Compound & Symmetry & System & Method & Remark & Result & experiment \\
\hline
monoclinic LiAsSe2(110) & C2/m, monoclinic & 5.4 Å slab & HSE06@PBE & - & calculated energy gap 0.6 eV & bulk LiAsSe2 (Cc): band gap = 1.11 eV (powder) \\
orthorhombic TaNbAsP(010) & Imm2, orthorhombic & 6.8 Å slab & GGA-PBEsol & - & D(E) averaged from about 0.2 eV below to about 0.2 eV above EF 0.597 states/eV per atom & - \\
rhombohedral Sn2BiNbO6 & R3, rhombohedral & 2D sheet, 1L nanosheet & rev-vdW-DF2 & - & conduction-band effective mass 5.12 m₀ & - \\
calcite-type GaBO3 & R-3c & Sn substituting for Ga, 1 in 8 & rVV10 & doubtful: it includes the strain energy of another functional's geometry & substitution energy 2.1 eV & - \\
fluorite-type CoSi2 & Fm-3m & Ga substituting for Si, 1 in 16 & MACE-MPA-0 (machine-learned potential) & - & substitution energy 0.5 eV & - \\
orthorhombic GeSi5(100) & Imm2, orthorhombic & H-passivated thin film, t = 7.8 Å & GGA-PBEsol & - & electron affinity 3.4 eV & - \\
ilmenite-type LiTaO3 & R-3 & (0001) surface, 19.3 Å film & GGA-PBEsol & - & electron affinity 2.4 eV & - \\
tetragonal FeCo2Pd & P4mm, tetragonal & - & EAM (force field) & - & elastic tensor component C44 98.53 GPa & - \\